Experimentally, Cu2InGaTe4 (alloy, I-42d) has a band gap of 1.27 eV (film, optical absorption). Calculations on Cu2InGaTe4 (space group No. 121) with HSEsol yield a theoretical band gap of 0.8 eV.
With HSE06, we obtain for NaGdMg2(BF4)8 (space group No. 12) a theoretical band gap of 8.2 eV.
Calculations on ThV26 (space group Im-3m) with r2SCAN yield a theoretical band gap of 0.0 eV.
Calculations on La7Ti8Sb8AsO48 (space group No. 143) with HSE06 yield a theoretical band gap of 3.8 eV.
With r2SCAN, we obtain for Zr6PtCd (space group No. 200) a theoretical band gap of 0.0 eV.
With HSE06, we obtain for Sr3PdO4 (space group No. 10) a theoretical band gap of 1.9 eV.
Calculations on FeAl31O48 (space group No. 1) with HSE06 yield a theoretical band gap of 4.0 eV.
Calculations on Li2Ca2SiTe (space group Pmc21) with G0W0 with spin-orbit coupling yield a theoretical band gap of 0.9 eV.
With HSE06, we obtain for RbAgGeF6 (space group No. 216) a theoretical band gap of 4.8 eV.
Calculations on ZnSbO3F (space group No. 8) with HSE06 yield a theoretical band gap of 2.8 eV.
Calculations on Be3B7N7Te3 (space group No. 2) with r2SCAN yield a theoretical band gap of 2.3 eV.
With G0W0 with spin-orbit coupling, we obtain for Ca2TiGeO6 (space group No. 14) a theoretical band gap of 5.3 eV.
Calculations on K3Cr2V2F13 (space group No. 139) with HSE06 yield a theoretical band gap of 0.0 eV.
Calculations on BaSrOTe (space group P4/nmm) with HSE06 yield a theoretical band gap of 2.5 eV.
With r2SCAN+rVV10, we obtain for CsTa3Te3 (space group No. 176) a theoretical band gap of 0.0 eV.
With r2SCAN+rVV10, we obtain for Li3Sb(OH)6Cl2 (space group No. 166) a theoretical band gap of 4.0 eV.
In experiments on CdS (β), the band gap is 2.5 eV (single crystal). Calculations on CdS (space group No. 136) with G0W0 with spin-orbit coupling yield a theoretical band gap of 2.5 eV.
Calculations on CsHf2Ti4GaSi9Te2 (space group Pmm2) with r2SCAN+rVV10 yield a theoretical band gap of 0.0 eV.
Calculations on Cu7Mn4InGe4Se16 (space group No. 1) with HSE06 yield a theoretical band gap of 0.0 eV.
With HSE06, we obtain for RbScF4 (space group No. 46) a theoretical band gap of 8.9 eV.
With HSE06, we obtain for Ba6Ti3Te2O18 (space group Immm) a theoretical band gap of 3.3 eV.
With HSEsol, we obtain for Cu3Zn2TaO6 (space group No. 12) a theoretical band gap of 3.0 eV.
With r2SCAN, we obtain for Pd3GeSb2 (space group No. 62) a theoretical band gap of 0.0 eV.
With HSE06, we obtain for Bi16Ge2Si10O49 (space group No. 1) a theoretical band gap of 2.5 eV.